First-principles data

[DFT (PBE)] B20 MnGe: magnetic moment per atom = 1.00 Bohr magnetons per atom [measured: saturation moment per atom = 1 μB (cubic B20 (FeSi type), ceramic, high-field magnetisation)]
[DFT (PBEsol)] L12 Ni3Pd (space group Pm-3m): magnetic moment per atom = 0.60 Bohr magnetons per atom [measured: Ni0.75Pd0.25 (alloy, Fm-3m): saturation moment per atom = 0.59 μB]